First-principles data

| compound | space group | case | measured | method | result |
|---|---|---|---|---|---|
| Cs4BeP2 | R-3m | - | - | MACE-MPA-0 (machine-learned potential) | Hill shear modulus 3.78 GPa; E_Hill 10.45 GPa; c11 21.89 GPa; c12 13.13 GPa; c13 7.51 GPa; c33 30.78 GPa |
| BaZrN2 | P4/nmm | P = 4 GPa | BaZrN2 (P4/nmm) at ambient pressure: band gap 1.97 eV (polycrystal, optical absorption edge) | MGGAC | calculated band gap Eg 1.61 eV |